[SCAN+rVV10] CaZrNb2O8 (I-4m2): onset of the high-absorption region (α ≥ 10/μm) = 4.746 eV, spectral reflectance at 589 nm = 13.47 %, index of refraction at 589 nm = 2.159, optical extinction coefficient at a wavelength of 589 nm = 0.000, index of refraction at 193 nm = 2.531, optical extinction coefficient at a wavelength of 193 nm = 0.982
[r²SCAN] SrCuSeF (P4/nmm), (001) biaxial strain, ε = +1.5%: cell volume per atom = 18.4 A^3/atom [observed: unstrained SrCuSeF (P4/nmm): volume 18.25 Å³/atom (diffraction)]
[r²SCAN] Tl3SeO3F3 (R3m): E_form = -1.30 eV atom⁻¹
[SevenNet-0 (machine-learned potential)] Co3Si2 (P4/mmm): cell volume per atom = 10.9 A^3/atom
[OFR2] Cr3W6Mo2 (C2/m) (remark: doubtful: it includes the strain energy of another functional's geometry): E_form = 0.11 eV atom⁻¹
[TM] stibnite Sb2S3 (Pnma), +2.25% shear strain between [001] and [010]: electron effective mass m* = 0.40 m_0
[HSE] ScRuC2 (P4/nmm): frequency of the lowest Γ-point optical mode (negative values denote imaginary frequencies) = 89.03 1/cm
[vdW-DF2] In3Al2P2Sb3 (R3m), uniaxially strained by +2.4% along [1-100]: calculated Eg = 0.00 eV
[r²SCAN] HfTa2W8 (C2/m), uniaxially strained by +0.75% along [001]: lattice parameter a = 16.39 Å, length of lattice vector b = 3.189 Å, lattice constant c = 7.264 Å, ρ = 18.26 g/cc, average nearest-neighbor distance = 2.747 Å, d_min(Ta–first shell) = 2.732 Å
[MACE-MPA-0 (machine-learned potential)] Co5Cu2Al7 (P4/mmm): stiffness matrix element C44 = 115.5 GPa, Poisson's ratio (Hill) = 0.284, polycrystalline P-wave velocity = 6.848 km s⁻¹, S-wave velocity of the polycrystalline material = 3.759 km s⁻¹, θD^el = 545.5 K
[r²SCAN] Mg8TiSi3O16 (Pm) (remark: doubtful): electron effective mass m* = 8.17 m_0
[GGA-PBEsol] Ba2Cu2Cd2Te5 (P1), P1 order with 59% unlike pairs: hole effective mass mh* harmonically averaged over directions = 0.341 m_0, Voigt–Reuss–Hill shear modulus = 12.95 GPa, polycrystalline Young's modulus (Hill) = 34.33 GPa, frequency of the highest optical mode at Γ in the computed cell = 172.1 1/cm, total energy with respect to the C2/m-ordered phase = 22.04 meV/atom, Poisson's ratio (Hill) = 0.326
[optB88-vdW] CaLaN (P4/nmm): cell volume per atom = 25.9 A^3/atom
[GGA-PBEsol] Rb2CsNbO4 (Ama2): hole effective mass mh* harmonically averaged over directions = 2.529 m_0, total energy with respect to the I-42m-ordered phase = 16.87 meV/atom
[MACE-MPA-0+D3(BJ) (machine-learned potential)] CuSnO2 (C2/m), (010) biaxial strain, ε = -4.5%: strain energy per atom = 19.48 meV/atom, avg. in-plane stress (+ = tension) = -4.325 GPa
[LAK] Rb2GeBr2I2 (I4/mmm): calculated smallest valence-to-conduction band gap at the same k-point = 1.575 eV